DFT results

KUO3 (space group Pm-3m, #221) by r2SCAN → mean atomic volume 15.9 Å³/atom
RaS·2H2O (space group P4mm, #99) by r2SCAN+rVV10 → mean atomic volume 13.1 Å³/atom
K2MgSi2O6 (space group I-42m, #121) by r2SCAN → mean atomic volume 19.8 Å³/atom
Ca2Rh3ZnP4 (space group P-4m2, #115) by r2SCAN → mean atomic volume 15.8 Å³/atom
K2Nb2MoO9 (space group Cm, #8) by r2SCAN → mean atomic volume 13.4 Å³/atom
InGaTe2 (space group C2/m, #12) by r2SCANh → mean atomic volume 34.4 Å³/atom
KCuZnTe2 (space group I-4m2) by PBE → mean atomic volume 28.0 Å³/atom
PtIn (space group P2_13, #198) by r2SCAN → mean atomic volume 18.0 Å³/atom
B6O (space group R-3m) by r2SCAN+rVV10 → mean atomic volume 7.3 Å³/atom; vs experimental value: volume = 7.37 Å³/atom (diffraction)
NdRuSi2 (space group P2_1/m, #11) by PBE → mean atomic volume 18.6 Å³/atom; vs experimental value: volume = 18.17 Å³/atom (diffraction)
cubic Laves phase TaBe2 by r2SCAN → mean atomic volume 11.5 Å³/atom
Cs2Co2O5 (space group R-3, #148) by r2SCAN → mean atomic volume 22.9 Å³/atom